Computed values

Q: What does HLE17 give for triclinic AgZnInTe₂Se (P1, #1)?
A: The theoretical band gap Eg is 0.69 eV.

Task: estimate the HSE06+D3(BJ) result for trigonal Al₂Te₃ (dialuminum tritelluride) (P3m1, #156).
Answer: theoretical band gap Eg 1.13 eV
In the lab, Al2Te3 (phase not stated) shows a band gap of 2.5 eV.

Task: estimate the evGW0@r2SCAN result for chalcopyrite CuBS₂ (under biaxial strain of +3% in the (110) plane).
Answer: theoretical band gap Eg 2.59 eV
Measurements on unstrained CuBS2 (I-42d) find a band gap of 3.61 eV (powder, UV-Vis diffuse reflectance).

Q: What does GGA-PBEsol give for rhombohedral RbReCl₆ (R3̄, #148) (under biaxial strain of -1% in the (101̄0) plane)?
A: The theoretical band gap Eg is 0.00 eV.

Task: estimate the AM05 result for tetragonal RbNaLi₂S₂ (P4mm, #99).
Answer: theoretical band gap Eg 2.43 eV

Task: estimate the GGA-PBEsol result for BaTiP2S8 (P-3) (+3% biaxial strain in the (0001) plane).
Answer: theoretical band gap Eg 0.78 eV

Task: estimate the HISS result for rhombohedral SrAg₂PbCl₆ (R3̄, #148) (at p = 4.5 GPa).
Answer: theoretical band gap Eg 4.83 eV

Task: estimate the HSE result for tetragonal InGaAlBP₄ (I4̄, #82).
Answer: theoretical band gap Eg 1.80 eV